Simulation summary

crystal & space group & method & volume [Å³ per atom] & expt. \\
\hline
EuNpN3 & Imma & DFT (r2SCAN) & 14.3 & - \\
trigonal Tl3Zn2NiF9 & P-3m1, no. 164 & r2SCAN+U & 13.9 & - \\
tetragonal Cs3WH8 & I-42m, no. 121 & DFT (r2SCAN) & 17.6 & - \\
Ca3SbP & C2/m & r2SCAN+rVV10 & 30.5 & - \\
tetragonal SrFeGe & P4/nmm, no. 129 & DFT (r2SCAN) & 22.7 & - \\
tetragonal CuIrO4 & I41md, no. 109 & DFT (r2SCAN) & 10.2 & - \\
monoclinic La8CuAl2 & C2/m, no. 12 & DFT (r2SCAN) & 30.8 & - \\
monoclinic Sr4RhBr5 & C2/m, no. 12 & r2SCAN+rVV10 & 34.1 & - \\
Cs2W3O9(TeO3) & P63 & DFT (r2SCAN) & 16.3 & volume 16.03 Å³/atom (296 K, diffraction) \\
K3Nb(O2)4 & I-42m & DFT (r2SCAN) & 15.0 & - \\
CsCuAmSe3 & Cmcm & r2SCAN+rVV10 & 29.0 & - \\
monoclinic Ce2PmSm3N6 & C2/m, no. 12 & DFT (r2SCAN) & 16.2 & - \\